InAlS₃ [C2/m], two-dimensional structure, 2-layer slab
functional: HSE06+D3
calculated energy band gap: 2.7 eV

Sc₄Pd₂Ag, film with its surfaces parallel to the (0001) planes, around 15 Å in thickness, indices relative to the ordered structure's axes, outermost Sc exchanged for Lu
functional: HSE06
calculated energy band gap: 0.0 eV

Au₄Zn [R-3m]
functional: HISS
calculated energy band gap: 0.0 eV

Cs2CaCl2I2 [I4/mmm], (100) surface, 13.5 Å film
functional: HSE06
calculated energy band gap: 4.6 eV

MgScPtAu [F-43m], (110) surface, 11.5 Å film
functional: PBEsol
calculated energy band gap: 0.0 eV

RbMgBi [P4/nmm]
functional: CAM-B3LYP
calculated energy band gap: 3.1 eV

Co₂Sn₃ [P6₃/mmc]
functional: optB86b-vdW
calculated energy band gap: 0.0 eV

(100) rutile-type silica surface, slab thickness = 8.4 Å
functional: PBEsol
calculated energy band gap: 4.6 eV
measured: bulk SiO2 (P42/mnm): optical gap = 8.75 eV (single crystal, 290 K, optical absorption threshold)

BaPd₂Sb₂, film with its surfaces parallel to the (100) planes, thickness ≈ 7 Å, Pt substituted for the outermost Pd
functional: optB88-vdW
calculated energy band gap: 0.0 eV

(10-10) BaIrGa₂ surface [R-3m], slab thickness = 12.3 Å
functional: HISS
calculated energy band gap: 0.0 eV

(10-10) La₃AgAl₃Ge₂ surface [P-62m], slab thickness = 12.6 Å
functional: HSE06
calculated energy band gap: 0.0 eV

SrIrCoSi₂ [I-4m2]
functional: r2SCAN
calculated energy band gap: 0.0 eV

YSc₂PtGa₃Ge₂ [Amm2]
functional: optB88-vdW
calculated energy band gap: 0.0 eV

MgTi₂Ir₂, film with its surfaces parallel to the (101) planes, around 11 Å in thickness, indices relative to the ordered structure's axes, outermost Ir exchanged for Ru
functional: r2SCAN
calculated energy band gap: 0.0 eV

CoPd₃Ni₄ [I4/mmm]
functional: HSE06
calculated energy band gap: 0.0 eV

(010) InGaAs₂ surface [Pmc2₁], slab thickness = 21.6 Å
functional: HSE06
calculated energy band gap: 1.0 eV
measured: bulk Ga0.5In0.5As (alloy, F-43m): band gap = 0.81 eV

Ga4AlIn3As6Sb2 [Cm]
functional: HSE06
calculated energy band gap: 0.6 eV

ScSiSe₃ [R-3], two-dimensional structure, 4-layer slab
functional: LDA
calculated energy band gap: 1.2 eV

(100) Y₃Pd₂ surface [P4/mbm], slab thickness = 3.8 Å
functional: HSE06
calculated energy band gap: 0.0 eV

SrTl, film with its surfaces parallel to the (110) planes, thickness ≈ 8 Å, Mg substituted for the outermost Sr
functional: HSE06
calculated energy band gap: 0.0 eV

(11-20) MgHg₂ZnTe₄ surface [R3m], slab thickness = 4.5 Å
functional: PBEsol
calculated energy band gap: 1.8 eV

ScMnSi, (100) film, about 8 Å thick (on the ordered crystal's own axes), with Cr for the outermost Mn
functional: PBEsol
calculated energy band gap: 0.0 eV

Rh3Ni [Pmmm], (110) surface, 6.5 Å film
functional: HSEsol
calculated energy band gap: 0.0 eV

(100) CaCo₂P₂ surface [P4/nmm], slab thickness = 15.4 Å
functional: HSE06
calculated energy band gap: 0.0 eV